Calculations on ordered In<sub>0.75</sub>Ga<sub>1.25</sub>O<sub>3</sub> (Cm) with HSE06 yield a calculated E<sub>g</sub> of 3.55 eV.

Calculations on Ba4LuAu7F32 (P1) with HSE06 yield a calculated E<sub>g</sub> of 4.40 eV.

Calculations on Sn<sub>2</sub>P<sub>2</sub>S<sub>6</sub> (R-3) with HSE06 yield a calculated E<sub>g</sub> of 2.09 eV.

Calculations on CdMg<sub>2</sub>TeSe<sub>2</sub> (Cmc2<sub>1</sub>) with DD-r²SCANH with spin-orbit coupling yield a calculated E<sub>g</sub> of 3.39 eV.

Calculations on clinopyroxene CaZnGe2O6 (C2/c) with r²SCAN yield a calculated E<sub>g</sub> of 3.29 eV.

Calculations on ScSe<sub>2</sub> (C2/m) with QSGW yield a calculated E<sub>g</sub> of 1.66 eV.

With HSE06, we obtain for BiLaSrBaO<sub>6</sub> (P-1) a calculated E<sub>g</sub> of 3.51 eV.

Calculations on NbNaN<sub>2</sub> (R-3m) with DD-r²SCANH with spin-orbit coupling yield a calculated E<sub>g</sub> of 1.92 eV.

Calculations on Zn3In2S6 (P3m1) with G0W0 with spin-orbit coupling yield a calculated E<sub>g</sub> of 1.02 eV. In experiments on Zn3In2S6 (P3m1), the band gap is 2.8 eV (optical absorption).

Calculations on Ba<sub>16</sub>O<sub>15</sub>Se (Im-3m) with r²SCAN0 yield a calculated E<sub>g</sub> of 4.15 eV.

Calculations on AlPt<sub>2</sub>La (Pnma) with r²SCAN yield a calculated E<sub>g</sub> of 0.00 eV.

Calculations on ThInO (P4/nmm) with HSE06 yield a calculated E<sub>g</sub> of 0.00 eV.

Calculations on CdGa4As4S (R3m) with HSE06+D3 yield a calculated E<sub>g</sub> of 1.47 eV.

Calculations on InSiS<sub>3</sub> (P-31m) with HSE06 yield a calculated E<sub>g</sub> of 2.56 eV.

Calculations on Nd<sub>2</sub>GeP (Cmcm) with HSE06 (remark: 4f levels left out) yield a calculated E<sub>g</sub> of 0.00 eV.

Calculations on ordered Mg<sub>0.2</sub>Hg<sub>0.8</sub>Te (P3m1) with r²SCAN+rVV10 yield a calculated E<sub>g</sub> of 0.00 eV.